First-principles data

Formula, Space group, System, Method, Remark, V/N [Å3/atom], observed
CeIrAl4Ge2, P4/mmm, -, PET-OMat-S (machine-learned potential), -, 18.8, -
Au5GaP, #123, -, AM05, -, 17.5, -
Mg2AgCl5, Cmcm, -, hybrid DFT (HSE06), -, 23.4, -
CaCdO6SeZn, #146, -, hybrid DFT (HSE06), "doubtful: the cells may differ in a second way, such as a distortion that only some of them made, so their differences needn't come from the stated change", 11.6, -
ordered Hf0.25Zr0.25Ti0.5O2, #8, "(001) biaxial strain, ε = -2.4%", DFT-PBEsol, -, 12.5, -
In2Ni5, #66, -, r2SCAN+rVV10, -, 13.1, -
Ag4O4STe, #198, pressurized to 5 GPa, PET-OMat-S (machine-learned potential), -, 15.8, -
ordered Mn2Ga0.5Al0.5N, #187, -, DFT-PBEsol, -, 10.4, -
IrO12RuSr8, #148, -, DFT-PBEsol, -, 14.5, -
ordered Zr0.8Ti0.2Mg, #123, -, DFT-PBEsol, -, 20.7, -
C5H4N2O2, #11, pressurized to 2 GPa, r2SCAN+D3(BJ)-ATM, -, 8.7, "C5H4N2O2 (P21/m) at ambient pressure: volume 10.17 Å³/atom (293 K, diffraction)"
Ag2Tl3Zn3, #155, -, HSEsol, -, 19.8, -
Br8C10N2, #14, pressurized to 2 GPa, optPBE-vdW, -, 18.9, -
Br12OsS2, #12, pressurized to 0.5 GPa, rVV10, -, 30.4, -
Cr3Si-type GeV3, -, -, PET-OMat-S (machine-learned potential), -, 13.5, volume 13.48 Å³/atom (diffraction)
Pb3YTe4, Cmmm, -, PET-OMAD-S (machine-learned potential), doubtful: it relaxed to a cell whose proportions differ from the given one's by over 8%, 32.5, -